Simulation summary

Compound & Symmetry & Case & expt. & Theory & Remark & Result \\
\hline
monoclinic Cu2MnF6 & C2/m, no. 12 & - & - & DFT (r2SCAN) & - & net magnetization 0.33 μB/atom \\
NiSi & Pmmn & +1.12% shear strain between [001] and [010] & - & DFT-PBEsol & - & average DOS within approximately ±0.2 eV of the Fermi level 0.278 states/eV per atom; average Fermi velocity 5.904 10⁵ m/s; strain energy per atom 0.570 meV atom⁻¹; shear stress 1.455 GPa \\
trigonal Ac2S2Te & P-3m1, no. 164 & - & - & SOGGA & - & cell volume per atom 31.6 A^3/atom \\
tetragonal HfO2 & - & - & HfO2 (P21/c): volume 11.53 Å³/atom (diffraction) & DFT (r2SCAN) & - & cell volume per atom 11.1 A^3/atom \\
orthorhombic Cs2PdSe2 & Immm, no. 71 & - & - & PET-OMAD-S (machine-learned potential) & without LO-TO splitting & highest Γ-point phonon frequency 229 cm^-1 \\
hexagonal ScTiRu & P-62m, no. 189 & - & - & r2SCAN+rVV10 & - & formation energy from the elements -0.41 eV atom⁻¹ \\
tetragonal Sc2ZrPd & P4/mmm, no. 123 & - & - & PET-OMAD-S (machine-learned potential) & - & elastic constant C44 50.24 GPa; Poisson's ratio (Hill) 0.324; aggregate compressional wave velocity V_P 4.547 km/s; polycrystalline transverse sound velocity 2.321 km/s; Debye temperature (elastic) 285.3 K \\
orthorhombic MgB4 & Pnma, no. 62 & +2.4% biaxial strain in the (100) plane & - & SCAN+rVV10 & - & calculated smallest valence-to-conduction band gap at the same k-point 0.964 eV \\